Calculations on orthorhombic Tl₂AgNbS₄ (thallium silver niobium sulfide) (Fddd, no. 70) with r2SCAN+rVV10 yield an average volume per atom of 26.6 A^3/atom.

With r²SCAN, we obtain for orthorhombic Pd₂Al intermetallic (Cmmm, no. 65) an average volume per atom of 14.4 A^3/atom.

With r2SCAN+rVV10, we obtain for rhombohedral Rh₃InSnSe₂ (rhodium indium tin selenide) (R3̄m, no. 166) an average volume per atom of 18.5 A^3/atom.

With r²SCAN, we obtain for BaAg2Zn3 (P6/mmm) an average volume per atom of 21.1 A^3/atom.

With r²SCAN, we obtain for CsCl-type MnHg (Pm-3m) an average volume per atom of 18.2 A^3/atom. In the lab, it shows a volume of 18.21 Å³/atom (diffraction).

Calculations on tetragonal Fe₁₄GaGe (iron gallium germanide) (P4/mmm, no. 123) with r²SCAN yield an average volume per atom of 12.2 A^3/atom.

Calculations on rhombohedral Ni₃AuSi₆ (nickel gold silicide) (R3̄m, no. 166) with r²SCAN yield an average volume per atom of 13.7 A^3/atom.

With r²SCAN, we obtain for Y24AgAl7O48 (Cm) (no spin) an average volume per atom of 13.1 A^3/atom.

Calculations on Ga16Ge7SiS8 (I-4) with r2SCANh yield an average volume per atom of 21.9 A^3/atom.

With r²SCAN, we obtain for tetragonal NaTbSe₄ (sodium terbium selenide) (P4/nbm, no. 125) an average volume per atom of 24.3 A^3/atom.

Calculations on Pd6Al5 (Immm) with r²SCAN yield an average volume per atom of 14.8 A^3/atom.

Calculations on monoclinic Ba₇Sr₈MgO₁₆ (barium strontium magnesium oxide) (C2/m, no. 12) (spin-restricted) with r2SCAN0 yield an average volume per atom of 18.4 A^3/atom.

With r²SCAN, we obtain for rhombohedral Sn₁₈Zr₃₀Si₅Sb (R3̄m, no. 166) an average volume per atom of 21.5 A^3/atom.

Calculations on Ir16ZnSi15 (Cm) with r²SCAN yield an average volume per atom of 14.0 A^3/atom.

With r²SCAN, we obtain for monoclinic BaCa₇Hf₁₂O₃₂ (barium calcium hafnium oxide) (Cm, no. 8) an average volume per atom of 14.3 A^3/atom.

Calculations on ErCu2ScTe4 (P3m1) with r2SCAN+rVV10 yield an average volume per atom of 26.4 A^3/atom.